Calculated properties

Formula	Space group	Case	Method	Remark	Work function [eV]	expt.
(110) face of iridium	-	-	RPBE	-	4.83	-
Rh(111) with a 1 ML pseudomorphic Ir cap	-	-	RPBE	the added element's arrangement is assumed	5.36	-
bare NiSi(010), in the setting Pnma, whose b is the shortest axis	-	-	PBEsol on r2SCAN+rVV10 geometries	the thin slab distorts; the surface is metastable, as it has a lower form	4.73	-
(0001)-oriented Ru surface	P63/mmc	unreconstructed surface	DFT-PBEsol	not checked against measurements	5.14	Ru (hcp, P63/mmc): work function = 5.4 eV (single crystal, (0001) face)
NiSi2	-	(221) surface, fluorite structure, unreconstructed, terrace ending in a whole Si-Ni-Si layer, vicinal to (111), lowest-energy edge termination in PBEsol at midway chemical potentials, whose least coordinated atom is Ni with 6 neighbours, stoichiometric	r2SCAN+rVV10 on rescaled PBEsol geometries	not checked against measurements	4.80	-
Cu(100) with In on 1/4 of the lattice sites of the first layer	-	-	RPBE	the added element's arrangement is assumed	4.18	-
(111)-oriented TiSi2 surface	Fddd	outer planes as cut: Si/Ti/Ti/Si at depths of 0.0/0.3/1.3/1.6 Å, axes: 4.8 × 8.3 × 8.5 Å	RPBE//rev-vdW-DF2	not checked against measurements	3.95	TiSi2 (Fddd): work function = 4 eV (approximate mid-value of reported values)
RuAl	Pm-3m	(210) surface, outer planes as cut: Ru/Al/Ru/Al at depths of 0.0/0.7/1.3/2.0 Å	optB88-vdW//rev-vdW-DF2	not checked against measurements	4.69	-
bare CoSi2(111), ending in a Si-Co-Si trilayer	-	-	RPBE	-	5.04	-
NiAl	Pm-3m	crystal surface cut parallel to the (4 4 -1) plane, off-axis (110), non-reconstructed, step termination of second-lowest PBEsol energy at midpoint μ, min. coordination 7 at Ni, Al deficiency of 0.5 atoms/period after accounting for bulk and terraces	DFT-PBEsol	not checked against measurements	4.74	-
(100)-oriented RhSi surface	Pnma	outer planes as cut: Si/Si/Rh/Rh at depths of 0.0/0.7/1.7/1.8 Å, axes: 5.6 × 3.1 × 6.4 Å	r2SCAN+rVV10//rev-vdW-DF2	not checked against measurements	5.04	-
(011)-oriented Rh2Si surface	Pnma	outer planes as cut: Rh2/Rh2/Rh2/Si2 at depths of 0.0/0.4/1.3/1.4 Å, axes: 5.5 × 3.9 × 7.4 Å	RPBE//rev-vdW-DF2	not checked against measurements	4.51	-
(001)-oriented MoSi2 surface	I4/mmm	outer planes as cut: Si/Mo/Si/Si at depths of 0.0/1.3/2.6/3.9 Å, axes: 3.2 × 3.2 × 7.9 Å	optB88-vdW//rev-vdW-DF2	not checked against measurements	4.68	MoSi2 (I4/mmm): work function = 4.5 eV (approximate mid-value of reported values)
ZrAl3	I4/mmm	(103) surface, outer planes as cut: Zr/Al/Zr/Al at depths of 0.0/0.5/0.9/1.3 Å, axes: 4.0 × 4.0 × 17.3 Å	rev-vdW-DF2	not checked against measurements	3.63	ZrAl3 (phase not stated): work function = 3.31 eV (1400 K, approximate)
TiN	Fm-3m	crystal surface cut parallel to the (7 -1 1) plane, off-axis (100), non-reconstructed, step termination of lowest PBEsol energy at midpoint μ, min. coordination 3 at N, nitrogen surplus of 0.5 atoms/period after accounting for bulk and terraces	RPBE on rescaled PBEsol geometries	not checked against measurements	3.51	-
Co(0001) with Pt on 1/4 of the lattice sites of the first layer	-	-	RPBE	the added element's arrangement is assumed	4.93	-
(111)-oriented IrSi surface	Pnma	outer planes as cut: Si/Ir/Ir/Si at depths of 0.0/0.8/1.1/1.9 Å, axes: 5.6 × 3.3 × 6.3 Å	r2SCAN+rVV10//rev-vdW-DF2	not checked against measurements; the surface reconstructs far from this termination	5.01	IrSi (Pnma): work function = 5.08 eV (photoemission in UHV)
(110)-oriented WSi2 surface	-	C11b structure, unreconstructed	RPBE on rescaled PBEsol geometries	not checked against measurements	4.17	-
Ni2Al3	P-3m1	(11-20) surface, axes: 4.0 × 4.0 × 4.9 Å	rev-vdW-DF2	not checked against measurements	4.86	-
Mo5Si3	I4/mcm	(110) surface, outer planes as cut: Si2/Mo2/Si/Mo2 at depths of 0.0/1.0/1.1/2.1 Å, axes: 9.7 × 9.7 × 4.9 Å	RPBE//rev-vdW-DF2	not checked against measurements	4.68	-
Mo(110) under 3% of biaxial tension	-	-	DFT-PBEsol	-	4.60	-
Al(111) with Ge on 1/4 of the lattice sites of the first layer	-	-	RPBE	the added element's arrangement is assumed	4.00	-
(10-11)-oriented VSi2 surface	P6222	outer planes as cut: V/VSi/Si/Si2 at depths of 0.0/0.6/1.1/1.7 Å	r2SCAN+rVV10//rev-vdW-DF2	not checked against measurements	3.88	VSi2 (P6222): work function = 3.2 eV (298 K)
(111)-oriented HfSi surface	Pnma	outer planes as cut: Si/Si/Hf/Si at depths of 0.0/0.4/1.0/1.2 Å, axes: 6.9 × 3.8 × 5.2 Å	RPBE//rev-vdW-DF2	not checked against measurements	4.48	-